{"formula": "alpha-CdSO4", "sg": "Pmn2_1", "xc": "r2SCAN+rVV10", "B0 [GPa]": 80}
{"formula": "C2 Hf1 N4", "sg": "Pbcn", "case": "B at the C position", "xc": "the study of a defect (r2SCAN, along one configuration coordinate)", "HR factor of the defect": 7.7, "width of the acceptor-related luminescence band at room temperature [eV]": 0.625}
{"formula": "Ag4Sn3Se8", "sg": "R-3m", "xc": "r2SCAN+rVV10", "formation enthalpy [eV per atom]": -0.3}
{"formula": "S1 Se1 Zn2", "sg": "I-42d", "xc": "hybrid DFT (HSE06)", "computed direct gap Eg^dir [eV]": 2.84, "computed Eg (with SOC) [eV]": 2.76}
{"formula": "HfVO4", "sg": "P2/c", "xc": "r2SCAN+U", "computed direct gap Eg^dir [eV]": 1.35}
{"formula": "Hf7 O16 Sr2", "sg": "R-3", "xc": "an optimally tuned hybrid with spin-orbit coupling", "computed electronic band gap [eV]": 7.0}
{"formula": "As1 Bi3 O28 Y12", "sg": "C2/m", "case": "(30-1) face", "xc": "DFT (r2SCAN)", "IP [eV]": 6.0}
{"formula": "D019 Co3Pt", "sg": "P63/mmc", "case": "neutral Co vacancy, Co-rich", "xc": "DFT (r2SCAN)", "energy of formation [eV]": 1.8}
{"formula": "Co1 Ir8", "sg": "I4/mmm", "case": "(301) face", "xc": "DFT (r2SCAN)", "hydrogen adsorption energy calculated with the r²SCAN functional [eV]": -0.565}
{"formula": "hübnerite (MnWO4)", "case": "(010) face", "xc": "the study of adsorption in HSE06 (starting from r2SCAN's structures)", "adsorption energy E_ads of CO calculated with the HSE06 hybrid functional [eV]": -0.24, "adsorption energy E_ads of H2O calculated with the HSE06 hybrid functional [eV]": -0.66, "HSE06 adsorption energy difference (CO minus H2O) [eV]": 0.42}
{"formula": "Ba3 Mo2 O9", "sg": "R-3c", "xc": "hybrid DFT (HSE06)", "average volume per atom [Å³ per atom]": 15}
{"formula": "Co5 Ge1 Mn6", "sg": "Cmmm", "xc": "DFT (r2SCAN)", "rms electron velocity at the Fermi level [10⁵ m/s]": 2.87, "Drude plasma frequency for E ∥ a [eV]": 3.15, "ħω_p,b [eV]": 3.03, "plasma energy along the c direction [eV]": 3.18}
{"formula": "Co3 Fe2 Ga1", "sg": "P-3m1", "case": "(10-14) face", "xc": "DFT (r2SCAN)", "surface energy per unit area [J/m^2]": 2.4}
{"formula": "O4 Sc1 W1", "sg": "P2/c", "xc": "r2SCAN+U", "formation enthalpy [eV per atom]": -2.9}
{"formula": "Ag2CdSiSe3S", "sg": "Cm", "case": "As on S's site", "xc": "the study of a defect (r2SCAN+rVV10, against HSE06's band edges)", "defect formation energy at mid-gap under the most favorable growth conditions [eV]": 0.83}
{"formula": "Au2 Ba4 O8 Sr1", "sg": "I4/mmm", "xc": "DFT (r2SCAN)", "average volume per atom [Å³ per atom]": 17}
{"formula": "Mg8Hg8Cd16TeSe31", "sg": "Cm", "xc": "HSEsol", "computed electronic band gap [eV]": 1.5}
{"formula": "CaMnGeO4", "sg": "Pnma", "xc": "hybrid DFT (HSE06)", "maximum atomic magnetic moment μ_max [μB]": 4.29, "saturation magnetization [T]": 0.00, "energy of the lowest non-ferromagnetic order relative to the ferromagnetic state [meV per magnetic atom]": -7}
{"formula": "Ag2 Cd1 S1 Si1 Te3", "sg": "Cm", "xc": "DFT (r2SCAN)", "density ρ [g/cc]": 5.53, "decomposition energy ΔEd (compound minus competing phases) [meV atom⁻¹]": 60, "cohesive energy of the solid [eV per atom]": 2.94}
{"formula": "Sr3CaTi4O12", "sg": "C2", "xc": "DFT (r2SCAN)", "magnetic moment per atom [μB/atom]": 0.0}
{"formula": "O5 S1 V1", "sg": "P4/nmm", "xc": "hybrid DFT (HSE06)", "average volume per atom [Å³ per atom]": 12, "measured": "O5 S1 V1 (Pnma): volume 11.72 Å³/atom (diffraction)"}
{"formula": "Cu1 In1 Mg1 Te3", "sg": "C222_1", "xc": "hybrid DFT (HSE06)", "magnetic moment per atom [μB/atom]": 0.0}
{"formula": "Mg3WO6", "sg": "P21/c", "xc": "derived from HSE06, and from the study of self-trapping (r2SCAN+rVV10, with the carrier's self-interaction removed), with any spin-orbit correction", "computed energy gap, corrected for any spin-orbit coupling, minus the depth of the self-trapped electron state below the CBM [eV]": 2.96}
{"formula": "Ge6 Mn6 Sm1", "sg": "P6/mmm", "xc": "DFT (r2SCAN)", "B0 [GPa]": 128}